Computed values

| crystal | space group | case | observed | functional | remark | result |
|---|---|---|---|---|---|---|
| ZnLa2O4 | I4/mmm | - | - | PBEsol | - | CBM effective mass 0.55 m_e |
| In2AlP2Sb | Imm2 | - | - | PBEsol | - | formation energy from the elements -0.18 eV per atom |
| monoclinic YScGaAl3N6 | C2 | - | - | PBE | - | formation energy from the elements -1.09 eV per atom |
| Y3Ni2PdAl3 | P-6 | - | - | r²SCAN+rVV10 | - | volume per atom 18.5 A^3/atom |
| Nb | Im-3m | (001) surface, 21.5 Å film | - | PBE | - | DOS within ~0.2 eV of EF 1.347 states/eV per atom |
| monoclinic Cs2TiBrI2Cl3 | Cm | - | - | PET-MAD-S 1.6+D3(BJ) (machine-learned potential) | - | volume per atom 34.9 A^3/atom |
| quartz (SiO2) | P3121 | - | volume = 12.54 Å³/atom (diffraction) | rigid-ion Morse (force field) | - | volume per atom 12.7 A^3/atom |
| (11-20)-oriented rhombohedral ordered Sc0.5Al0.5N surface | R3m | 9.8 Å thick layer | - | HSE06 | - | calculated minimum direct band gap 3.006 eV |
| monoclinic ordered PtGe0.5Si0.5 | P21/m | - | - | PET-OMat-S (machine-learned potential) | - | bulk modulus 154 GPa |
| tetragonal RuRhAl2 intermetallic | P4/mmm | (110) surface plane, 8.4 Å thick layer | - | PBE | doubtful: it includes the strain energy of another functional's geometry | surface energy per unit area 2.15 J/m^2 |
| rhombohedral ordered Mg0.5Zn0.5GeO3 | R3 | Zn_{Ge}^0 (site 2 of 2), 40-atom supercell | - | PBEsol | - | total magnetic moment per cell 2 μ_B; largest single-site spin moment (m_max) 0.192 μ_B |
| hexagonal Na3Bi | P63/mmc | (0001) surface, 4.8 Å film | - | MACE-MPA-0 (machine-learned potential) | - | surface energy per unit area 0.20 J/m^2 |